Calculated properties

According to r2SCAN, Al2CaSi2 [P-3m1] has an absorptive part of the interband relative permittivity at 0.5 eV of 0.75, an absorptive part of the interband relative permittivity at 0.75 eV of 0.19, an absorptive part of the interband relative permittivity at 1 eV of 0.10, an absorptive part of the interband relative permittivity at 1.25 eV of 1.0, an absorptive part of the interband relative permittivity at 1.5 eV of 5.7 and an absorptive part of the interband relative permittivity at 2 eV of 8.4.

According to r2SCAN+rVV10 shifted to the HSE06 gap, Al2Se5 [I4/m] has a theoretical absorption onset relative to the band gap of 0.17 eV, an absorption threshold for vertical transitions at α = 10 μm⁻¹ of 2.67 eV, a 589 nm absorption coefficient due to k-conserving transitions of 0.00 per μm and a photovoltaic efficiency limit of a 0.5 μm film from direct optical transitions of 11.0 %.

According to r2SCAN, SrRuO3 [Cmmm] has an ωp of 2.54 eV, an RMS Fermi velocity of 3.33 ×10⁵ m/s, a bulk resistivity × electron mean free path of 27.1 ×10⁻¹⁶ Ω m², a smallest intraband plasma frequency of 0.85 eV, a largest principal plasma frequency of 4.22 eV and a ρ × λ (best axis) of 10.3 ×10⁻¹⁶ Ω m². In the lab, SrRuO3 (Pnma) shows a plasma energy of 3.41 eV (film, Drude-Lorentz fit to ellipsometry).

According to r2SCAN+rVV10 shifted to the HSE06 gap, CuCl2·2H2O [Pmna] has an absorption threshold for vertical transitions at α = 1 μm⁻¹ of 3.74 eV, a theoretical absorption onset relative to the band gap of 0.08 eV, an absorption threshold for vertical transitions at α = 10 μm⁻¹ of 3.95 eV, a 589 nm absorption coefficient due to k-conserving transitions of 0.00 per μm and a photovoltaic efficiency limit of a 0.5 μm film from direct optical transitions of 0.5 %.

At the HSE06 level, Sr2SmCu2NbO8 [I4/mcm] (remark: 4f moments left out) shows a maximum magnitude of the atomic-sphere moment μ(Cu) of 0.68 μB.

At the r2SCAN level, Al2Sr3 [Cmmm] shows a C_abs/V of a small sphere in water (400–700 nm) of 37 μm²/μm³ and a C_abs/V of a small sphere in water (700–1350 nm) of 8.1 μm²/μm³.

According to r2SCAN+rVV10, KHg(CN)2Cl·H2O [Pnma] has an average volume per atom of 17.0 Å³/atom.

According to r2SCAN, AsCaPt3 [I4mm] has a density of states at the Fermi level of 0.56 per eV per atom.

According to r2SCAN+rVV10, Sc4GeBiTe2 [P2/m] has a stiffness matrix element C46 of 16.2 GPa.

According to r2SCAN, CoMg [Fd-3m] has an average Bader volume of Mg of 7.6 Å3 and an average Bader volume of Co of 22.9 Å3.

At the r2SCAN shifted to the HSE06 gap level, LuAlO3 [P63/mmc] shows a n∞ of 1.86, an optical dielectric constant of 3.45, an optical constant n at 589 nm of 1.88, a zero-frequency electronic birefringence Δn(0) of 0.048, a birefringence Δn at 589 nm of 0.049 and a νd of 56. As measured, LuAlO3 (Pnma) has a refractive index of 1.94 (298 K, Ce-activated).

According to r2SCAN, Ca2Rh2Zn [C2/c] has a L* (CIELAB colour) of 76, an a* coordinate in CIELAB color space of 0.00, a CIELAB b* (+ yellow, − blue) of 1 and a CIELAB chroma C* of 1.

At the r2SCAN level, MoCo2Rh [Cmcm] shows a density of states at the Fermi level of 0.54 per eV per atom.

According to r2SCAN, Ga5NbRu6 [Cmmm] has an average Bader volume of Nb of 11.9 Å3, an average Bader volume of Ru of 16.4 Å3 and an average Bader volume of Ga of 11.1 Å3.

According to HSE06, O5Pu2Rb2 [P4/mmm] has a theoretical band gap of 2.30 eV.

According to r2SCAN + SOC, Cs2F6InRb [Fm-3m] has a r²SCAN bandgap including SOC of 6.34 eV.